Within PBE, Hf9WCr3P in P63/mmc, no. 194 is found to have a volume per atom of 18.9 Å^3/atom.
TiWVN3 in Imm2, no. 44 was studied in PET-OMat-S (machine-learned potential), where its volume per atom equals 9.6 Å^3/atom.
Within LAK, MgO in Fm-3m is found to have a volume per atom of 9.3 Å^3/atom. Experimentally, it has a volume of 9.35 Å³/atom (300 K, diffraction).
GaInAsSb in P3m1, no. 156 was studied in SevenNet-l3i5 (machine-learned potential), where its volume per atom equals 29.7 Å^3/atom.
Within PET-OMAD-S (machine-learned potential), YHf2Nb in Pmm2, no. 25 is found to have a volume per atom of 22.3 Å^3/atom.
C14 TiCr2 in P63/mmc was studied in r²SCAN, where its volume per atom equals 13.2 Å^3/atom. Experimentally, it has a volume of 14.05 Å³/atom (diffraction).
AgLiCl2 in R-3m, no. 166 (-0.5% [0001] uniaxial strain) was studied in MACE-MPA-0+D3(BJ) (machine-learned potential), where its volume per atom equals 18.6 Å^3/atom.
YGaAl2N4 in Pmmm, no. 47 was studied in MACE-MPA-0 (machine-learned potential), where its volume per atom equals 10.6 Å^3/atom.
Within PET-MAD-S 1.6 (machine-learned potential), Ta4NbC5 in R-3m (-0.5% biaxial strain in the (0001) plane) is found to have a volume per atom of 11.1 Å^3/atom.
antiperovskite Sc3InC in Pm-3m was studied in PET-OMat-S (machine-learned potential), where its volume per atom equals 18.9 Å^3/atom.
zinc-blende InP in F-43m was studied in GFN1-xTB (tight binding), where its volume per atom equals 26.7 Å^3/atom. Measurements on it find a volume of 25.03 Å³/atom (diffraction).
Within PET-OMat-S (machine-learned potential), Ca3Cu2FeO6 in P4/mmm, no. 123 is found to have a volume per atom of 12.3 Å^3/atom.
BeHg2S2Se in P3m1, no. 156 was studied in r²SCAN, where its volume per atom equals 22.9 Å^3/atom.
manganese (Mn) in Fm-3m, no. 225 was studied in MEAM (force field), where its volume per atom equals 12.5 Å^3/atom. Experiment gives Mn (I-43m) a volume of 12.21 Å³/atom (298 K, diffraction).
InAlO3 in P63/mmc, no. 194 (+0.75% equibiaxial strain in (0001)) was studied in LAK, where its volume per atom equals 11.2 Å^3/atom.
Fe2PtPd2Ni3 in Pmm2, no. 25 was studied in EAM (force field), where its volume per atom equals 12.5 Å^3/atom.
Cu3In2AlO6 in C2/m, no. 12 (+4.5% [001] uniaxial strain) was studied in PET-MAD-S 1.6 (machine-learned potential), where its volume per atom equals 12.4 Å^3/atom.
iron palladium (FePd) in Pm-3m, no. 221 (under an applied pressure of 1.5 GPa) was studied in EAM (force field) (remark: not the ground state), where its volume per atom equals 13.0 Å^3/atom.
Within PBEsol, PtNi3 in R-3m (spins ferromagnetic) is found to have a volume per atom of 11.9 Å^3/atom.
Within PET-OMat-S (machine-learned potential), calcite-type magnesium carbonate is found to have a volume per atom of 9.6 Å^3/atom. In experiments on MgCO3 (R-3c), the volume is 9.31 Å³/atom (297 K, diffraction).
WPI in P-6m2 was studied in rev-vdW-DF2, where its volume per atom equals 20.4 Å^3/atom.
Within PBEsol, AuAgSn3 in C2, no. 5 (+1.5% [100] uniaxial strain) is found to have a volume per atom of 23.1 Å^3/atom.
Within PBE, titanium monoboride (TiB) in Pnma, no. 62 (+1% equibiaxial strain in (100)) is found to have a volume per atom of 10.8 Å^3/atom. In experiments on unstrained TiB (Pnma), the volume is 10.67 Å³/atom (diffraction).
Within PBE, fluorite-type PtGa2 in Fm-3m is found to have a volume per atom of 18.1 Å^3/atom. Experimentally, it has a volume of 17.21 Å³/atom (diffraction).
Within PET-MAD-S 1.6 (machine-learned potential), Ga2SbB3N6 in P3m1, no. 156 is found to have a volume per atom of 9.3 Å^3/atom.
AuInO2 in P3m1, no. 156 was studied in MACE-MPA-0 (machine-learned potential), where its volume per atom equals 18.1 Å^3/atom.
VSnTe4 in P3m1, no. 156 (ferromagnetic configuration) was studied in PBE+D3(BJ), where its volume per atom equals 27.7 Å^3/atom.
IrRuNi2Si4 in Pm was studied in PBE, where its volume per atom equals 13.2 Å^3/atom.
Within r²SCAN, TiTaO4 in P-421m, no. 113 is found to have a volume per atom of 11.4 Å^3/atom.
Within PET-OMat-S (machine-learned potential), In4As3Sb in Pmm2 is found to have a volume per atom of 31.3 Å^3/atom.
rock-salt ZrN in Fm-3m (+0.75% biaxial strain in the (001) plane) was studied in PET-MAD-S 1.6 (machine-learned potential), where its volume per atom equals 12.3 Å^3/atom. As measured, unstrained ZrN (Fm-3m) has a volume of 11.99 Å³/atom (diffraction).
Hg5STe4 in R3m was studied in LDA, where its volume per atom equals 31.8 Å^3/atom.